Simulation summary

HSE06@PBE gives AlGa2NP2 in Imm2 (at 5 GPa) a computed bandgap of 1.2 eV.
SevenNet-l3i5 (machine-learned potential) predicts that BaCaZr2O6 in Pmm2 has a frequency of the lowest Γ-point optical mode (negative values denote imaginary frequencies) of 84.60 cm⁻¹.
LAK gives Nb2P3Ta in Fdd2 (+3% shear strain between [010] and [001]) (remark: doubtful: the gap is so narrow that the bands may be crossed or inverted) a computed Eg^dir of 0.059 eV.
DFT-PBEsol predicts that Al2NiZnZr2 in C2/m (-2% biaxial strain in the (001) plane) has a longest center-to-vertex distance in the Zr coordination polyhedron of 3.423 Å and an out-of-plane strain ε⊥ for the (001) orientation of 1.899 %.
DFT (r2SCAN) gives Cd7MgSe8 in P3m1 a mean atomic volume of 29 Å^3/atom.
revPBE gives SrAg4Bi2 in R-3m a near-Fermi-level density of states (DOS, window half-width ≈ 0.2 eV) of 0.154 states/eV per atom.
DFT (r2SCAN) predicts that L12 hafnium trialuminide (remark: doubtful) has a mean carrier speed at the Fermi energy of 8.005 10⁵ m/s.
DFT (r2SCAN) gives Ga4Cl7 in R-3m (at 4 GPa) an electron effective mass m* of 0.58 mₑ.
DFT-PBEsol gives HfTaN in Pmn21 (Pmn21 order with 42% unlike pairs) a near-Fermi-level density of states (DOS, window half-width ≈ 0.4 eV) of 0.388 states/eV per atom and a ΔE relative to the Pm ordered structure (50% unlike pairs) of 4.737 meV/atom.
hybrid DFT (HSE06) gives HfO8Ti3 in Immm (+0.75% biaxial strain in the (001) plane) a computed Eg^dir of 3.683 eV.
mBJ predicts that Cs2F6FeNa in Fm-3m (-4.5% biaxial strain in the (001) plane) has a maximum spin magnetic moment on a single atom of 4.272 Bohr magnetons.
PW91 gives rutile niobium dioxide (at 8 GPa) a computed bandgap of 0.0 eV. As measured, NbO2 (I41/a) at ambient pressure has a band gap of 0.88 eV.
MACE-MPA-0 (machine-learned potential) gives AgGaSn in I4mm a formation energy from the elements of 0.0 eV atom⁻¹.
MACE-MPA-0 (machine-learned potential) predicts that BaO3P in P2_1/c has a frequency of the lowest Γ-point optical mode (negative values denote imaginary frequencies) of 52.52 cm⁻¹.
HSE06@PBE predicts that Ge4SSe3 in Pm (-1% biaxial strain in the (001) plane) has a computed bandgap of 1.1 eV. In experiments on GeS0.25Se0.75 (alloy, Pnma), the band gap is 1.27 eV (nanostructure, diffuse reflectance).
SevenNet-l3i5 (machine-learned potential) gives GeSi3 in Pmn2_1 (+1.5% biaxial strain in the (010) plane) a frequency of the lowest Γ-point optical mode (negative values denote imaginary frequencies) of 109.5 cm⁻¹.